Calculated properties

At the r2SCAN level, Hf₂CoNi₃Si₄ [C222] ((100) biaxial strain, ε = -2.25%) shows a total magnetic moment per atom of 0.14 μB/atom.
According to r2SCAN, Ba4Co6WO16 [I-4m2] has a total magnetic moment per atom of 0.52 μB/atom.
According to PBEsol, Ir₃Co₃Al₂ [P6̄m2] has a total magnetic moment per atom of 0.45 μB/atom.
At the PBEsol level, CuMnSb [I4̄m2] ((001) biaxial strain, ε = +2%) shows a total magnetic moment per atom of 0.00 μB/atom.
According to LDA, ReWS₄ [P6̄m2] (lattice parameters set to TaWS₄ values) has a total magnetic moment per atom of 0.01 μB/atom.
At the PBEsol level, ZnCrTe₂ [Pmmm] (remark: not the ground state) shows a total magnetic moment per atom of 0.00 μB/atom.
At the PBEsol level, NbV₃Se₈ [C2/m] shows a total magnetic moment per atom of 0.30 μB/atom.
At the PW91 level, CoAuCu [P3m1] (at 7.5 GPa) shows a total magnetic moment per atom of 0.00 μB/atom.
At the r2SCAN level, Fe₂CoPd₂Ni₃ [Pmm2] shows a total magnetic moment per atom of 1.39 μB/atom.
At the LDA level, WCoGe [P6̄2m] (lattice parameters set to WPdGe values) shows a total magnetic moment per atom of 0.32 μB/atom.
According to r2SCAN, FeCoPtNi [Pmmm] (+2% uniaxial strain along [010]) has a total magnetic moment per atom of 1.50 μB/atom. Experimentally, unstrained FeCoPtNi (alloy, Fm-3m) has a saturation moment per atom of 1.452 μB (50 K, isothermal magnetization).
At the PBE level, Zr6Pd6NiSi16 [Fm-3m] shows a total magnetic moment per atom of 0.00 μB/atom.
At the PBEsol level, NdPt5 [P6/mmm] shows a total magnetic moment per atom of 0.52 μB/atom.
At the PBEsol level, TiV2RuO6 [R3] (-0.5% biaxial strain in the (0001) plane) shows a total magnetic moment per atom of 0.40 μB/atom.
According to PBEsol, PdFe [R3̄m] (lattice parameters set to NiFe values) has a total magnetic moment per atom of 1.48 μB/atom. Experiment gives unstrained Fe0.5Pd0.5 (alloy, Fm-3m) a saturation moment per atom of 1.586 μB.
At the r2SCAN+rVV10 level, VMo₃STe₇ [P3m1] shows a total magnetic moment per atom of 0.08 μB/atom.
At the PBE level, Lu2Co17B3 [R-3m] shows a total magnetic moment per atom of 0.96 μB/atom.
According to PBE, NbCr2As12 [C2/c] has a total magnetic moment per atom of 0.20 μB/atom.
At the PBEsol level, Sn₂TiNbO₆ [P4/mmm] shows a total magnetic moment per atom of 0.02 μB/atom.
At the revPBE level, Mg₂Mn₃AlSe₈ [R3̄m] shows a total magnetic moment per atom of 0.85 μB/atom.
According to optB88-vdW, Co [Fm-3m] (-0.5% uniaxial strain along [110]) has a total magnetic moment per atom of 1.59 μB/atom. When unstrained Co (close-packed cubic, Fm-3m) is measured, the saturation moment per atom is 1.7 μB.
According to revPBE, MnMoSi₂ [P2₁] (lattice parameters set to MnMoGe₂ values) has a total magnetic moment per atom of 0.63 μB/atom.
According to PBE, Fe₇Pt [Cmmm] has a total magnetic moment per atom of 2.17 μB/atom.
According to PBE, nickel tungstate (NiWO₄) [P2/c] (+1.5% biaxial strain parallel to (001), zero out-of-plane strain) has a total magnetic moment per atom of 0.33 μB/atom.